tetragonal PbSi4C5 in I-4, tetragonal was studied in r²SCAN (remark: without LO-TO splitting), where its top zone-centre optical mode equals 818 cm-1.
cubic W2CrFe in Fm-3m, cubic (constrained to the Ta2CrFe lattice) was studied in PBEsol (remark: without LO-TO splitting), where its top zone-centre optical mode equals 252 cm-1.
cubic ScHfAl4 in F-43m, cubic was studied in r²SCAN (remark: without LO-TO splitting), where its top zone-centre optical mode equals 495 cm-1.
tetragonal Cd4ZnS5 in I-4m2, tetragonal was studied in Stillinger-Weber (force field) (remark: without LO-TO splitting), where its top zone-centre optical mode equals 437 cm-1.
In2ZrF6 in P-3m1 was studied in r2SCAN+rVV10 (remark: without LO-TO splitting), where its top zone-centre optical mode equals 571 cm-1.
tetragonal TaZnAl2 in I-4m2, tetragonal was studied in optPBE-vdW (remark: without LO-TO splitting), where its top zone-centre optical mode equals 349 cm-1.
Within HSE06, tetragonal Ta3ZrW2 in P4/mmm, tetragonal (+1% uniaxial deformation along [001]) (remark: without LO-TO splitting) is found to have a top zone-centre optical mode of 192 cm-1.
Within BEEF-vdW, Zn4SSe2Te in I-42m (remark: without LO-TO splitting) is found to have a top zone-centre optical mode of 270 cm-1.
Within PBEsol, Mo4Pd in Fmmm (remark: without LO-TO splitting) is found to have a top zone-centre optical mode of 265 cm-1.
Within HISS, monoclinic RaS2 in C2/c, monoclinic (remark: without LO-TO splitting) is found to have a top zone-centre optical mode of 518 cm-1.
tetragonal Na2BaSiS4 in I-42m, tetragonal was studied in r²SCAN (remark: without LO-TO splitting), where its top zone-centre optical mode equals 504 cm-1.
B11 TiAu in P4/nmm, tetragonal (+2.4% uniaxial deformation along [001]) was studied in HISS (remark: without LO-TO splitting), where its top zone-centre optical mode equals 327 cm-1.
Within MACE-MPA-0 (machine-learned potential), LaNi2 in Fd-3m (on the lattice of LaRh2) (remark: without LO-TO splitting) is found to have a top zone-centre optical mode of 114 cm-1.
Within PBEsol, rhombohedral Pb5S3Se2 in R-3m, rhombohedral (remark: without LO-TO splitting) is found to have a top zone-centre optical mode of 227 cm-1.
Within PBEsol, rhombohedral TaNb2Au6 in R-3m, rhombohedral (under an applied pressure of 4 GPa) (remark: without LO-TO splitting) is found to have a top zone-centre optical mode of 199 cm-1.
triclinic Nb2O2IBr3 in P1, triclinic was studied in CHGNet 0.3.0+D3(BJ) (machine-learned potential) (remark: without LO-TO splitting), where its top zone-centre optical mode equals 447 cm-1.
Within LDA, ZrIrSb in F-43m (remark: without LO-TO splitting) is found to have a top zone-centre optical mode of 208 cm-1.
Within LDA, tetragonal lead dioxide in I41/amd, tetragonal (+1.5% (100) biaxial strain) (remark: without LO-TO splitting) is found to have a top zone-centre optical mode of 667 cm-1. Experimentally, unstrained PbO2 (P42/mnm) has a highest zone-centre phonon of 653 cm⁻¹ (Raman).
monoclinic Ga2B2AsP3 in Pm, monoclinic was studied in PBEsol (remark: without LO-TO splitting), where its top zone-centre optical mode equals 712 cm-1.
Within r²SCAN, tetragonal In2GaAlSb4 in I-42m, tetragonal (remark: without LO-TO splitting) is found to have a top zone-centre optical mode of 292 cm-1.
Within PBE0-1/3+SOC, cubic Zn3Te2Cl2 in I213, cubic (remark: without LO-TO splitting) is found to have a top zone-centre optical mode of 244 cm-1.
orthorhombic SnSi3 in Pmmn, orthorhombic (-1.5% (010) biaxial strain) was studied in r²SCAN (remark: without LO-TO splitting), where its top zone-centre optical mode equals 504 cm-1.
Within PET-OMat-S (machine-learned potential), rhombohedral Li3CuCl4 in R3m, rhombohedral (remark: without LO-TO splitting) is found to have a top zone-centre optical mode of 399 cm-1.
Within HSE06, hexagonal HfPtNiGa in P-6m2, hexagonal (remark: without LO-TO splitting) is found to have a top zone-centre optical mode of 238 cm-1.